Simulation summary

With DFT-r2SCAN, we obtain for Ga₂PtY (P6₃/mmc, hexagonal) a calculated band-gap energy of 0.0 eV.
Calculations on P₇W₁₂ (P6̄, hexagonal) with DFT-PBE yield a ΔEf of -0.1 eV per atom.
With DFT-PBEsol, we obtain for CaCu₂ (Imma, orthorhombic) a D_calc of 5.22 g/cm^3 and a Fermi-level density of states of 0.38 per eV per atom.
Calculations on 1T-vanadium(II) iodide with DFT-r2SCAN yield a volume per atom of 34 A^3/atom.
With DFT-r2SCAN, we obtain for lithium alanate (I4̄, tetragonal) a modulus of rigidity (G) of 2 GPa and a tensile modulus of 5 GPa.
With DFT-r2SCAN, we obtain for potassium aurate(III) (P4/mbm, tetragonal) a volume per atom of 16 A^3/atom. In the lab, KAuO2 (Pmmm) shows a volume of 15.75 Å³/atom (diffraction).
With r2SCAN+rVV10, we obtain for CsPt2S3 (R-3m) a ΔEf of -0.8 eV per atom.
Calculations on NaLiCo2N2 (P-4m2) with DFT-r2SCAN yield a volume per atom of 13 A^3/atom.
With DFT-r2SCAN, we obtain for CoPTa (Pnma, orthorhombic) a D_calc of 11.97 g/cm^3, a cohesion energy of 6.16 eV per atom and a Fermi-level density of states of 0.43 per eV per atom.
With DFT-PBE, we obtain for Fe₂H₁₃Li₅ (R3̄, rhombohedral) a ΔEf of -0.2 eV per atom.
Calculations on palladium(I) chloride (Cmcm, orthorhombic) with optB86b-vdW yield a volume per atom of 21 A^3/atom.
Calculations on 2H-barium nickel trioxide with r2SCAN+U yield a ΔEf of -1.9 eV per atom.
Calculations on Li₂PbS₂ (P3m1, trigonal) with a learned potential, on a structure that the potential relaxed and DFT didn't yield a volume after relaxation with a machine-learning interatomic potential instead of DFT of 20.59 A^3/atom, an E_f (MLIP energy and geometry, not DFT-relaxed) of -1.030 eV per atom and a MLP-predicted formation energy with respect to competing phases for a structure relaxed by the MLP only, without DFT of 106 meV per atom.
Calculations on BiCs₅O₅ (P1, triclinic) with DFT-r2SCAN yield a ΔEf of -1.3 eV per atom.
With DFT-HSE06, we obtain for F₆NiPo (R3̄, rhombohedral) a lowering of the HSE06 energy gap when all spins are set parallel of 0.50 eV and an Eg (HSE06, FM) of 5.08 eV.
Calculations on SnSrTe₄Th (I2₁2₁2₁, orthorhombic) with r2SCAN+rVV10 yield a D_calc of 6.88 g/cm^3, an energy relative to competing phases of 66 meV per atom and a cohesion energy of 4.32 eV per atom.